Task: estimate the HSE06 hybrid DFT result for monoclinic lanthanum bismuth telluride LaBi3Te6 (No. 11).
Answer: calculated direct band gap 1.12 eV and calculated band gap including spin-orbit coupling 0.21 eV

Task: estimate the r2SCANh result for Ba24Ge7MoO40 (I-4m2).
Answer: V/N 17.3 Å³ per atom

Measurements on ZnGeAs2 (I-42d) find a volume of 22.40 Å³/atom (diffraction).
Q: What does r2SCAN meta-GGA give for chalcopyrite ZnGeAs2?
A: The V/N is 22.5 Å³ per atom.

Task: estimate the an optimally tuned hybrid (PBE-based, with a spin-orbit correction) result for orthorhombic LaYO3.
Answer: calculated smallest vertical gap minus fundamental gap at the optimally tuned hybrid level 0.03 eV